First-principles data

HgPtS2 in P3m1; evGW0@r2SCAN; calculated band gap: 1.47 eV
magnetite (Fe3O4) in Fd-3m; AM05 (remark: doubtful: the run may have ended in a false, metastable or unconverged electronic or spin state); net moment: 1.85 μB per atom [lab value: saturation moment per atom 0.6 μB (0 K)]
B2NP in P-4m2; AM05; volume: 8.6 Å³ per atom
orthorhombic MoO3; DFT (PBEsol); volume: 13.0 Å³ per atom [lab value: volume 12.69 Å³/atom (diffraction)]